Calculated properties

Task: estimate the SevenNet-0 (machine-learned potential) result for HfMoNi (space group Imma) (-0.5% biaxial strain in the (001) plane).
Answer: volume 16.0 A^3/atom

Task: estimate the optB88-vdW result for orthorhombic TaNi3Cu3Ga (space group Pmmm, No. 47) (pressure: 4 GPa).
Answer: volume 12.3 A^3/atom

Task: estimate the rev-vdW-DF2 result for Ge2Ga2Te5 (space group P-3m1) (+0.8% biaxial strain in the (0001) plane).
Answer: mean in-plane stress σ∥ (positive = tensile) 0.590 GPa

Task: estimate the PET-MAD-S 1.6+D3(BJ) (machine-learned potential) result for tetragonal LiOH (space group P4/nmm, No. 129) (uniaxial strain ∥ [110]: -1.6%).
Answer: volume 8.2 A^3/atom
In experiments on unstrained LiOH (P4/nmm), the volume is 9.08 Å³/atom (diffraction).

Q: What does GGA-PBEsol give for cubic FePdAgIn (space group F-43m, No. 216)?
A: The volume is 15.9 A^3/atom.

Q: What does rigid-ion Morse (force field) give for rutile GeO2 (space group P42/mnm)?
A: The volume is 9.4 A^3/atom.
Experiment gives it a volume of 9.22 Å³/atom (diffraction).

Q: What does rev-vdW-DF2 give for orthorhombic ScB2N3 (space group Fmm2, No. 42)?
A: The formation energy per atom is -0.82 eV atom⁻¹.

Q: What does GGA-PBEsol give for tetragonal MoGeSi (space group I4mm, No. 107) (biaxially strained by +2.4% in the (110) plane, cell otherwise fixed)?
A: The electronic DOS in a window of about ±0.2 eV centered on the Fermi energy is 0.167 states/eV per atom, the average Fermi velocity is 4.071 10⁵ m/s, the strain energy is 23.97 meV per atom and the mean in-plane stress σ∥ (positive = tensile) is 10.70 GPa.

Q: What does MS2 give for a two-dimensional structure of InGaSSe (+1% in-plane biaxial strain)?
A: The valence band maximum below the vacuum level is 6.12 eV.

Q: What does r²SCAN give for orthorhombic Ti2Au3In3 (space group Amm2, No. 38)?
A: The electronic DOS in a window of about ±0.2 eV centered on the Fermi energy is 0.592 states/eV per atom.

Task: estimate the DFT-LDA result for trigonal ordered Ge0.625Si0.375 (space group P3m1, No. 156) (biaxially strained by +1.5% in the (0001) plane, cell otherwise fixed).
Answer: strain energy 6.133 meV per atom and mean in-plane stress σ∥ (positive = tensile) 3.006 GPa

Q: What does DFT-LDA give for cubic Au3Sn (space group Fm-3m, No. 225) (remark: doubtful: it includes the strain energy of another functional's geometry)?
A: The formation energy per atom is -0.03 eV atom⁻¹.

Q: What does r²SCAN+rVV10 give for tetragonal Pb2TiNbO6 (space group P4/mmm, No. 123)?
A: The net magnetic moment μ is 0.07 μB per atom.

Q: What does GGA-PBEsol give for monoclinic Hf2Ti6CN3 (space group C2/m, No. 12)?
A: The electronic DOS in a window of about ±0.4 eV centered on the Fermi energy is 0.529 states/eV per atom.

Q: What does r²SCAN give for hexagonal Ru2Si (space group P-62m, No. 189) (pressure: 5 GPa)?
A: The volume is 13.1 A^3/atom.

Task: estimate the GFN1-xTB (tight binding) result for willemite-II Si3N4 (space group I-43d).
Answer: volume 10.4 A^3/atom
Experiment gives Si3N4 (P63/m) a volume of 10.40 Å³/atom (295 K, diffraction).